Computed values

formula & symmetry & case & theory & remark & result & observed \\
\hline
Cd5TeS4 & I-4m2, tetragonal & - & phonons at Γ and the response to a field (r²SCAN+rVV10) & - & total (electronic + ionic) dielectric constant passed to AMSET 9.6; polar phonon effective energy ħω_eff 32 meV & - \\
LiBeN & P2_1/c, monoclinic & - & HSE06 hybrid DFT & - & calculated E_g 3.90 eV & - \\
Sr4SnN4 & C2/c, monoclinic & - & r2SCAN meta-GGA & - & formation energy -0.63 eV per atom & - \\
LaBiSb & Cmce, orthorhombic & - & r²SCAN+rVV10 & - & bulk modulus 56 GPa & - \\
HfRuGe & P-62m, hexagonal & - & r2SCAN meta-GGA & - & shear modulus of elasticity 102 GPa; modulus of elasticity 261 GPa & - \\
SnV3O9 & P-1 & temperature: 300 & Boltzmann equation in the hybrid HSE06 & without scattering by spins & mean phonon thermal conductivity at 300 K from Boltzmann transport with the HSE06 hybrid functional 3.69 W/m-K; smallest eigenvalue of the HSE06 κ_l tensor at 300 K 2.50 W/m-K; κ_L,max/κ_L,min (HSE06, 300 K) 1.87 & - \\
Ba2CaSn2N2 & P21/m & - & r2SCAN meta-GGA & - & volumetric mass density 5.09 g/cm³; E_compound − E_competing phases 124 meV per atom; cohesive energy E_c 3.85 eV per atom; electronic DOS g(E_F) 0.16 per eV per atom & - \\
NaLuO2 & R-3m, rhombohedral & - & r²SCANh & without LO-TO splitting & top zone-centre optical mode 515 cm-1 & - \\
Ag5Zn4Al & P4/mmm, tetragonal & - & r²SCAN, from the Fermi surface & - & mean plasma energy ħω_p 8.18 eV & - \\
K2ZrTe3 & P2_1/c, monoclinic & - & a fit to the RPA's screening (on r²SCAN's bands) & - & inverse screening length μ 1.08 Å⁻¹ & - \\
Ti4WC4N & R-3m, rhombohedral & - & r2SCAN meta-GGA & - & volumetric mass density 7.25 g/cm³; E_compound − E_competing phases 51 meV per atom; cohesive energy E_c 7.19 eV per atom; electronic DOS g(E_F) 0.33 per eV per atom & - \\
chalcopyrite ZnGeAs2 & I-42d, tetragonal & - & r2SCAN meta-GGA & - & lattice contribution to the thermal conductivity along a at 300 K (Boltzmann transport, r2SCAN functional) 19.33 W/m-K; component of the lattice thermal conductivity tensor along b at 300 K (DFT-r2SCAN, BTE) 19.33 W/m-K; κ_L along c at 300 K (r2SCAN-BTE) 20.07 W/m-K; MFP below which phonons contribute 50% of κ_lat at 300 K (r²SCAN, BTE) 214.1 nm; κ_L (avg., isotopically pure, 300 K, r2SCAN-BTE) 20.19 W/m-K; τ_4ph⁻¹/τ_tot⁻¹ for heat-carrying modes (r2SCAN-BTE, T = 300 K) 8.5 % & thermal conductivity 10.5 W/(m K) (298 K), thermal conductivity 11 W/(m K) (300 K) \\